Calculated properties

| crystal | space group | method | volume [Å³ per atom] | lab value |
|---|---|---|---|---|
| orthorhombic As$_{2}$AuGd | Cmce, No. 64 | DFT (r2SCAN) | 21 | - |
| tetragonal EuHO$_{2}$V | P4/mmm, No. 123 | DFT (r2SCAN) | 11 | - |
| rhombohedral AlHo$_{3}$S$_{6}$ | R3, No. 146 | DFT (r2SCAN) | 23 | - |
| hexagonal C$_{3}$GaTa$_{4}$ | P6$_{3}$/mmc, No. 194 | DFT (r2SCAN) | 13 | - |
| MgMnF3 | Pm-3m | r2SCAN+U | 13 | - |
| orthorhombic Ac$_{2}$MgO$_{6}$V | Pmna, No. 53 | r2SCAN+U | 13 | - |
| orthorhombic CuPd$_{2}$Sn | Pmmn, No. 59 | DFT (r2SCAN) | 15 | - |
| CsVMoCl6 | P3m1 | r2SCAN+U+rVV10 | 31 | - |
| PtTeCl | P21/c | r2SCAN+D4 | 25 | - |
| rhombohedral H$_{2}$PtSr | R-3m, No. 166 | hybrid DFT (HSE06) | 17 | - |
| tetragonal CCeTh | P4/nmm, No. 129 | DFT (r2SCAN) | 24 | - |
| double perovskite AlCa$_{2}$O$_{6}$Ta | - | hybrid DFT (HSE06) | 11 | - |
| NaNbV2O8 | C2/m | r2SCAN+rVV10 | 14 | - |
| tetragonal OsV$_{2}$ | I4/mmm, No. 139 | DFT-PBE | 14 | - |
| orthorhombic LaPS | Pnma, No. 62 | DFT (r2SCAN) | 23 | - |
| orthorhombic Ge$_{2}$SSe | Pmn2$_{1}$, No. 31 | r2SCAN+rVV10 | 22 | - |
| wurtz-stannite Cu$_{2}$S$_{4}$SiZn | - | DFT-PBE | 18 | volume 18.26 Å³/atom (296 K, diffraction) |
| MgAl2H8 | P-3m1 | vdW-DF-cx | 13 | - |
| monoclinic LiMnO$_{6}$Si$_{2}$ | C2/c, No. 15 | r2SCAN+U | 10 | - |
| monoclinic Cl$_{2}$O$_{8}$Tc$_{3}$ | C2/m, No. 12 | r2SCAN+rVV10 | 17 | - |
| tetragonal Hf$_{2}$MgPd$_{2}$ | P4/mbm, No. 127 | DFT-PBE | 19 | - |
| Ca6CuPb2P | P21/c | DFT-PBE | 32 | - |
| KPdF4 | P21/c | DFT (r2SCAN) | 15 | - |
| orthorhombic InLaS$_{4}$Sr$_{2}$ | Cmmm, No. 65 | r2SCAN+rVV10 | 28 | - |